Simulation summary

Compound & Space group & experiment & Method & Volume [Å³/atom] \\
\hline
NiCu$_2$Zn intermetallic & P4/mmm & volume = 12.01 Å³/atom (diffraction) & r2SCAN & 11.5 \\
Li$_2$MgGeO$_4$ & Pc & - & r2SCAN & 10.8 \\
Ag$_2$CuAsS$_4$ & I-42m & - & HSE06 & 21.4 \\
tetragonal BaMoO$_4$ & - & volume = 16.67 Å³/atom (298 K, diffraction) & r2SCAN & 16.8 \\
barium calcium iridium oxide Ba$_5$CaIr$_4$O$_{18}$ & P1 & - & r2SCAN & 14.5 \\
praseodymium gallium telluride Pr$_2$GaTe & Cmcm & - & r2SCAN & 30.2 \\
FeCoSi2 & P21 & - & PBEsol & 10.7 \\
strontium calcium phosphide SrCaP$_2$ & P-62m & - & HSE06 & 26.2 \\
olivine-type Cd2GeO4 & Pnma & volume = 13.54 Å³/atom (diffraction) & HSEsol & 13.4 \\
strontium palladium antimonide Sr$_2$Pd$_6$Sb & C2/m & - & r²SCAN+rVV10 & 19.8 \\
gadolinium telluride GdTe$_3$ & Cmcm & - & r²SCAN+rVV10 & 30.3 \\
zinc indium tin arsenide ZnIn$_2$SnAs$_4$ & I-42m & - & r²SCAN+rVV10 & 26.5 \\
indium selenide In$_2$Se$_5$ & C2/m & - & r²SCAN+rVV10 & 27.3 \\
YAu2Si2 & I4/mmm & - & PBEsol & 18.0 \\
cobalt aluminum germanide Co$_6$Al$_5$Ge & Cmmm & - & r2SCAN & 11.4 \\
zinc zirconium fluoride ZnZrF$_6$ & R-3 & - & r2SCAN & 14.7 \\